{"formula": "ZrGeO4", "sg": "P4/nbm", "case": "+2% (001) biaxial strain", "xc": "PET-OMAD-S (machine-learned potential)", "volume [Å³/atom]": 11, "measured": "unstrained ZrGeO4 (I41/a): volume = 10.41 Å³/atom (diffraction)"}
{"formula": "La5TiSe4", "sg": "I4/m", "xc": "DFT-PBEsol", "volume [Å³/atom]": 28}
{"formula": "La2Rh4PdAs3", "sg": "P-4m2", "xc": "DFT (r2SCAN)", "volume [Å³/atom]": 19}
{"formula": "MgZn2WN4", "sg": "I-42m", "xc": "WC", "volume [Å³/atom]": 12}
{"formula": "YFe2S6", "sg": "P-31m", "xc": "DFT-PBEsol", "volume [Å³/atom]": 17}
{"formula": "GaAl5N5Sb", "sg": "P3m1", "case": "+2.25% (0001) biaxial strain", "xc": "rev-vdW-DF2", "volume [Å³/atom]": 14}
{"formula": "InAl4N2Sb3", "sg": "R3m", "xc": "DFT-PBEsol", "volume [Å³/atom]": 22}
{"formula": "Ag2HgSnTe4", "sg": "Pmm2", "xc": "DFT-PBEsol", "volume [Å³/atom]": 33}
{"formula": "IrRe3", "sg": "Pm-3m", "xc": "DFT (LDA)", "volume [Å³/atom]": 14}
{"formula": "PbMoSe4", "sg": "P-1", "xc": "BEEF-vdW", "volume [Å³/atom]": 27}
{"formula": "CdSnAs2", "sg": "Fdd2", "xc": "DFT-PBEsol", "volume [Å³/atom]": 28}
{"formula": "BaSrAu2O8", "sg": "P1", "xc": "DFT-PBEsol", "volume [Å³/atom]": 15}
{"formula": "LiNbS3", "sg": "Amm2", "xc": "DFT-PBEsol", "volume [Å³/atom]": 23}
{"formula": "Ba2Al2O5", "sg": "P4/mmm", "case": "at 20 GPa", "xc": "SCAN", "volume [Å³/atom]": 12}
{"formula": "Ca3Ag2Sn2As4", "sg": "P-3m1", "case": "-0.5% (0001) biaxial strain", "xc": "rev-vdW-DF2", "volume [Å³/atom]": 25}
{"formula": "HgCdSeTe", "sg": "P3m1", "case": "[1-100] axis strained uniaxially by +2.4%", "xc": "PET-MAD-S 1.6 (machine-learned potential)", "volume [Å³/atom]": 33}